Within PBE, Li4SrCTe [R3m, #160] (under an applied pressure of 6 GPa) is found to have an average volume per atom of 16 Å³ per atom. W8SiCN6 [Fmm2, #42] was studied in PET-MAD-S 1.6 (machine-learned potential), where its average volume per atom equals 11 Å³ per atom. Measurements on Ag (Fm-3m) find a volume of 16.87 Å³/atom (diffraction). Ag [Im-3m] was studied in r²SCAN, where its average volume per atom equals 17 Å³ per atom. Within PBEsol, Ta2CoCu [Amm2] is found to have an average volume per atom of 14 Å³ per atom. ReGd2C2 [Pnma, #62] was studied in PBE+U, where its average volume per atom equals 17 Å³ per atom. GeSi2O6 [C2] was studied in r²SCAN, where its average volume per atom equals 13 Å³ per atom. When GaN (P63mc) at ambient pressure is measured, the volume is 11.52 Å³/atom (diffraction). Within PBEsol, B1 gallium(III) nitride (under an applied pressure of 10 GPa) is found to have an average volume per atom of 9 Å³ per atom. Within rev-vdW-DF2, ordered Ge0.25Si1.75C [P3m1, #156] is found to have an average volume per atom of 13 Å³ per atom. Within r²SCAN, GeHfO2S [P4/mmm, #123] is found to have an average volume per atom of 17 Å³ per atom. When ZrTe (Pnma) is measured, the volume is 24.20 Å³/atom (293 K, diffraction). Within PET-OMat-S (machine-learned potential), MnP-type zirconium monotelluride is found to have an average volume per atom of 25 Å³ per atom. Experimentally, Sn2PO4Cl (Ama2) has a volume of 17.37 Å³/atom (diffraction). Within PET-OMAD-S (machine-learned potential), Sn2PO4Cl [Ama2, #40] is found to have an average volume per atom of 17 Å³ per atom. Within RPBE, GeScSbSe4 [I-4m2, #119] is found to have an average volume per atom of 26 Å³ per atom. ordered ScIn0.5Ga0.5O3 [R-3, #148] (R-3 ordered phase, 0% dissimilar pairs) was studied in LDA, where its average volume per atom equals 11 Å³ per atom. In experiments on KCdF3 (Pnma), the volume is 16.13 Å³/atom (diffraction). cubic potassium cadmium trifluoride was studied in PBEsol, where its average volume per atom equals 17 Å³ per atom. Co2SrK2F8 [R-3m, #166] was studied in PBE+U, where its average volume per atom equals 18 Å³ per atom. WHfSbP [Imm2, #44] (biaxially strained by -2.4% in the (001) plane) was studied in PBE, where its average volume per atom equals 18 Å³ per atom. ordered In0.25Ga0.5Al0.25As [Cm, #8] (uniaxial [001] strain of -1.5%) was studied in PET-OMat-S (machine-learned potential), where its average volume per atom equals 25 Å³ per atom. Measurements on AlSb (F-43m) find a volume of 28.86 Å³/atom (diffraction). wurtzite aluminium antimonide was studied in r²SCAN, where its average volume per atom equals 30 Å³ per atom. Within PBE, ordered In0.25Ga0.25Al0.5P [Pm, #6] is found to have an average volume per atom of 22 Å³ per atom. Within MACE-MPA-0 (machine-learned potential), CrMoO6 [Amm2, #38] is found to have an average volume per atom of 16 Å³ per atom. Within PBEsol, Hf2Ru2VN5 [I4/mmm] is found to have an average volume per atom of 10 Å³ per atom. Within r²SCAN, MoTi [Cmmm, #65] is found to have an average volume per atom of 16 Å³ per atom. Al2FeLa3O9 [P4/mmm, #123] (uniaxial [001] strain of -2%) was studied in PBEsol, where its average volume per atom equals 11 Å³ per atom. Within PBEsol, LaAgO2 [P6_3/mmc, #194] is found to have an average volume per atom of 19 Å³ per atom.